{"compound": "Cs₄CuO₃", "space_group": "Immm", "method": "r2SCAN+rVV10", "volume [Å³/atom]": 26.7}
{"compound": "CaAgI₃", "space_group": "P3̄m1", "method": "r2SCAN", "volume [Å³/atom]": 39.2}
{"compound": "NaLiAu₂Si₂", "space_group": "Imm2", "method": "r2SCAN", "volume [Å³/atom]": 17.9}
{"compound": "NaCrVF₆", "space_group": "R3", "method": "r2SCAN", "volume [Å³/atom]": 12.8}
{"compound": "NaRhP", "space_group": "P4/nmm", "method": "r2SCAN+rVV10", "volume [Å³/atom]": 17.3}
{"compound": "NdPt3Si2", "space_group": "Imma", "method": "PBEsol", "volume [Å³/atom]": 17.0}
{"compound": "sodium stannate", "space_group": "C2/m", "method": "r2SCAN+rVV10", "volume [Å³/atom]": 11.8}
{"compound": "Ba₄SnTeS₄", "space_group": "I4/mmm", "method": "r2SCAN", "volume [Å³/atom]": 33.3}
{"compound": "BaBi₂O₄", "space_group": "I4/mmm", "method": "r2SCAN+rVV10", "volume [Å³/atom]": 18.4}
{"compound": "LaMgZn2", "space_group": "Fm-3m", "method": "r2SCAN", "volume [Å³/atom]": 22.0}
{"compound": "S₅O₈Cl₆", "space_group": "C2", "method": "r2SCAN+D4", "volume [Å³/atom]": 20.5}
{"compound": "Cs₂GeSi", "space_group": "C2/c", "system": "non-spin-polarized", "method": "r2SCAN", "volume [Å³/atom]": 40.4}
{"compound": "LiCo₂P₃O₁₀", "space_group": "P2₁/m", "method": "r2SCAN+U", "volume [Å³/atom]": 10.9, "observed": "volume = 11.24 Å³/atom (298 K, diffraction)"}
{"compound": "Ag2PdBr6", "space_group": "P-31c", "method": "r2SCAN+rVV10", "volume [Å³/atom]": 26.0}
{"compound": "SrCo₂AsN", "space_group": "Cmcm", "method": "r2SCAN", "volume [Å³/atom]": 14.8}
{"compound": "BaNiNpN3", "space_group": "Cmcm", "method": "r2SCAN", "volume [Å³/atom]": 15.3}
{"compound": "Zr3I5Cl", "space_group": "P21/m", "method": "r2SCAN+rVV10", "volume [Å³/atom]": 30.9}
{"compound": "Cs₂NaTcCl₆", "space_group": "Fm3̄m", "method": "r2SCAN", "volume [Å³/atom]": 27.9}
{"compound": "Na4SnS4", "space_group": "P-421c", "method": "PBE", "volume [Å³/atom]": 24.6}
{"compound": "Li2Ir6B", "space_group": "Fm-3m", "method": "r2SCAN", "volume [Å³/atom]": 13.3}
{"compound": "ScCo₂C₂", "space_group": "P3̄m1", "method": "r2SCAN", "volume [Å³/atom]": 10.0}
{"compound": "Ba2Os2Ir2B", "space_group": "Imm2", "method": "r2SCAN", "volume [Å³/atom]": 20.6}
{"compound": "Mg2NiSi", "space_group": "P63/mmc", "method": "PBE", "volume [Å³/atom]": 17.4}
{"compound": "Cu₂Mn₄Se₅", "space_group": "Cm", "method": "r2SCAN", "volume [Å³/atom]": 22.8}
{"compound": "cesium perchlorate", "space_group": "P4/nmm", "method": "r2SCAN", "volume [Å³/atom]": 18.5, "observed": "CsClO4 (F-43m): volume = 21.01 Å³/atom (diffraction)"}
{"compound": "KNaMoO4", "space_group": "P3", "method": "r2SCAN", "volume [Å³/atom]": 16.3}
{"compound": "PHCl₂", "space_group": "P1̄", "method": "r2SCAN+D4", "volume [Å³/atom]": 22.7}
{"compound": "Th(SO₄)₂", "space_group": "I4̄m2", "method": "r2SCAN", "volume [Å³/atom]": 13.5}
{"compound": "Hf₂CS₂", "space_group": "P3̄m1", "method": "r2SCAN+rVV10", "volume [Å³/atom]": 17.9}
{"compound": "MgBe₂As₂", "space_group": "P3̄m1", "method": "r2SCAN+rVV10", "volume [Å³/atom]": 15.8}
{"compound": "magnesium antimonide", "space_group": "P4₂/nmc", "method": "r2SCAN+rVV10", "volume [Å³/atom]": 29.1, "observed": "Mg3Sb2 (P-3m1): volume = 26.18 Å³/atom (diffraction)"}
{"compound": "CsSnCl3", "space_group": "Pnma", "system": "no spin", "method": "r2SCAN+rVV10", "volume [Å³/atom]": 33.4, "observed": "CsSnCl3 (Pm-3m): volume = 33.35 Å³/atom (diffraction)"}